NdCo9Si4 (I4/mcm): theory against experiment

Lattice constant a
- calculated, PBE: 7.734 Å
- measured: 7.788 Å (tetragonal derivative of NaZn13 type, x-ray diffraction)

Lattice constant c
- calculated, PBE: 11.47 Å
- measured: 11.509 Å (tetragonal derivative of NaZn13 type, x-ray diffraction)